r²SCAN predicts that LaTiNbO6 (space group P312) has an incompressibility of 148 GPa.

HSE06 gives orthorhombic IrZnCsF₆ (space group Imma) a theoretical direct gap E_g^dir of 3.75 eV.

r²SCAN gives Mn2NbVO6 (space group R3) an E_form of -2.47 eV per atom.

LDA predicts that eta-MgZn2 (space group P63/mmc) (compare: elements) has a LDA equilibrium volume of 15.17 Å³ per atom and a LDA formation energy of -0.164 eV per atom. Measurements on MgZn2 (P63/mmc) find a volume of 16.23 Å³/atom (diffraction) and a formation enthalpy of -32.7 kJ/mol (MgZn2 type (C14), 298 K).

PBE predicts that orthorhombic AuCa (space group Pnma) has a mean atomic volume of 25.7 Å³ per atom.

r²SCAN predicts that tetragonal Ti₃CoBa₄O₁₁ (space group P4/mmm) has a highest magnetic moment on any atom of 2.45 Bohr magnetons, a saturation magnetization of 0.00 T and an energy of the lowest non-ferromagnetic order relative to the ferromagnetic state of -8 meV per magnetic atom.

r²SCAN gives Cs2AlF7 (space group P4/mmm) a mean atomic volume of 16.9 Å³ per atom.

r²SCAN predicts that SmAu2Ge2 (space group P21/m) (remark: 4f moments left out) has a magnetic moment per atom of 0.00 Bohr magnetons per atom.